DFT results

* tetragonal Hf2Nb2CN3 (space group P4/mmm), zirconium dopant on a hafnium site (next to 6 N), site fraction 1/8: MS-B86bl density of states within about 0.4 eV of the Fermi level 0.404 states/eV per atom
* Cd2SnPbP4 (space group I-4): optB88-vdW bulk modulus 51 GPa
* orthorhombic ordered Mg0.25Zn0.75O (space group Pmc21), nitrogen dopant on an oxygen site (site 1 of 4), x_N = 12.5%: PBEsol (remark: doubtful: the moment doesn't fit the electron count, so bands are partly filled on this k-mesh) net spin moment of the cell 0.750 μB, largest spin moment on one atom 0.324 μB
* tetragonal RhPdZnAl (space group P4mm), iron dopant on a rhodium site, site fraction 1/8: HSE06 density of states within about 0.4 eV of the Fermi level 0.189 states/eV per atom
* orthorhombic CdP2, nickel dopant on a phosphorus site (site 2 of 2), site fraction 1/16: HSE06 (remark: doubtful: the run may have ended in a false, metastable or unconverged electronic or spin state) calculated widest gap near the Fermi level 0.619 eV, calculated gap between filled and empty levels 0.000 eV, net spin moment of the cell 0.000 μB, largest spin moment on one atom 0.000 μB; vs experiment: undoped CdP2 (P43212): band gap = 2.06 eV (single crystal, 300 K)
* monoclinic In2GeGa2Te5 (space group Cm): r2SCAN lattice constant a 7.433 Å, lattice constant b 4.277 Å, lattice constant c 17.75 Å
* rhombohedral KNbO3 (space group R3m): PBE0 calculated widest gap near the Fermi level 4.564 eV, calculated gap between filled and empty levels 4.564 eV
* tetragonal MgPd4Zn2Ga (space group P4/mmm), neutral missing zinc atom (next to 4 Ga and 8 Pd), 32-atom supercell, referenced to the pure elements: r2SCAN formation energy 1.03 eV